DFT results

We ran HSE06 on MnRh2Pt6 (space group No. 12) (remark: not the ground state) and found that its computed VBM–CBM gap is 0.00 eV.
We ran r2SCAN on U2OsC2 (space group No. 139) (+3.6% (001) biaxial strain) (remark: doubtful) and found that its cell volume per atom is 15.7 Å³ per atom.
When Ag9Au (space group No. 83) is calculated with SevenNet-0 (machine-learned potential), the elastic stiffness constant C44 is 19.58 GPa, the Poisson's ratio (Hill) is 0.424, the longitudinal acoustic velocity (polycrystalline average) is 3.270 km s⁻¹, the vt (polycrystal) is 1.186 km s⁻¹ and the elastic Debye temperature θD is 152.7 K.
We ran r2SCAN on Co3Au3Sn2 (space group No. 115) and found that its magnetic moment per atom is 0.66 Bohr magnetons per atom.
When Lu6CN2 (space group No. 12) is calculated with r2SCAN, the bulk modulus B0 is 93 GPa.
When A15 Nb3Si ((111) biaxial strain, ε∥ = +2.4%, ε⊥ = 0) is calculated with r2SCAN, the computed VBM–CBM gap is 0.00 eV. Measurements on unstrained Nb3Si (A15, Pm-3n) find a band gap of 0 eV (a metal, no gap).
When PtCuO4 (space group I41md) is calculated with rev-vdW-DF2, the magnetic moment per atom is 0.09 Bohr magnetons per atom.
We ran r2SCAN on Sc2AsSe (space group No. 59) and found that its a-axis lattice constant is 3.867 Å, its lattice constant b is 5.458 Å, its unit-cell parameter c is 7.771 Å, its crystallographic density Dx is 4.936 g/cc and its average nearest-neighbor distance ⟨dNN⟩ is 2.685 Å.
When ordered MgGa0.5Al1.5O4 (space group No. 160) (+1.2% (10-10) biaxial strain) is calculated with r2SCAN, the hole effective mass mh* harmonically averaged over directions is 1.707 m_e, the E_strain is 3.138 meV/atom and the average of the two in-plane principal stresses (tension taken as positive) is 4.611 GPa.
We ran r2SCAN on VB3 (space group R-3m) (+0.8% uniaxial strain along [1-100]) and found that its density of states N(E) averaged over approximately EF ± 0.2 eV is 0.155 states/eV per atom, its E_strain is 0.813 meV/atom and its uniaxial tensile stress (negative in compression) is 4.331 GPa.
We ran SevenNet-l3i5 (machine-learned potential) on Cd2Zr3O8 (space group No. 12) and found that its frequency of the lowest Γ-point optical mode (negative values denote imaginary frequencies) is 82.73 cm-1.
When Nb8Ru (space group No. 139) (uniaxial strain ∥ [100]: +1%) is calculated with PBEsol, the computed VBM–CBM gap is 0.00 eV.
When Sr4CaO5 (space group I4/m) is calculated with MACE-MPA-0 (machine-learned potential), the E_f is -2.89 eV per atom.
We ran PBEsol on NiMn (space group No. 123) and found that its cell volume per atom is 11.0 Å³ per atom. In the lab, it shows a volume of 11.89 Å³/atom (diffraction).
When Lu2W2C3 (space group No. 12) is calculated with SevenNet-l3i5 (machine-learned potential), the Hill-averaged shear modulus GH is 66.42 GPa, the VRH-averaged elastic modulus E is 175.4 GPa, the Poisson's ratio (Hill) is 0.321, the longitudinal acoustic velocity (polycrystalline average) is 4.458 km s⁻¹, the vt (polycrystal) is 2.291 km s⁻¹ and the elastic Debye temperature θD is 316.0 K.
We ran rev-vdW-DF2 on AlBN2 (space group No. 11) and found that its cell volume per atom is 11.2 Å³ per atom.
When SbAs3Te6 (space group No. 11) (+3.6% (001) biaxial strain) is calculated with r2SCAN, the hole effective mass mh* harmonically averaged over directions is 0.374 m_e, the E_strain is 9.603 meV/atom and the average of the two in-plane principal stresses (tension taken as positive) is 1.284 GPa.
We ran QSGW on CoCl3 (space group R-3) and found that its computed VBM–CBM gap is 4.78 eV.
When Mg2GdLi (space group No. 139) is calculated with HSEsol, the longitudinal acoustic velocity (polycrystalline average) is 3.663 km s⁻¹, the vt (polycrystal) is 1.875 km s⁻¹ and the elastic Debye temperature θD is 215.8 K.
When perovskite barium metastannate (at 2 GPa) is calculated with r2SCAN, the cell volume per atom is 14.0 Å³ per atom. Experimentally, BaSnO3 (Pm-3m) at ambient pressure has a volume of 13.87 Å³/atom (diffraction).
When Nb2WSi3C6 (space group P3m1) is calculated with LAK, the density of states N(E) averaged over approximately EF ± 0.4 eV is 0.269 states/eV per atom.
When Rb2GeClBr5 (space group I4mm) (+2.4% biaxial strain in the (001) plane) is calculated with DSH, the computed VBM–CBM gap is 3.76 eV.
We ran LDA on Ba2SrMoO6 (space group No. 225) and found that its E_f is -3.09 eV per atom.
When manganese aluminum germanide (space group No. 59) (udud magnetic order) is calculated with r2SCAN, the density of states N(E) averaged over approximately EF ± 0.4 eV is 0.463 states/eV per atom and the maximum site-projected spin moment is 3.234 μ_B. When MnAlGe (Cu2Sb type, P4/nmm) is measured, the ordered moment is 1.7 μB (for Mn, M(I) site).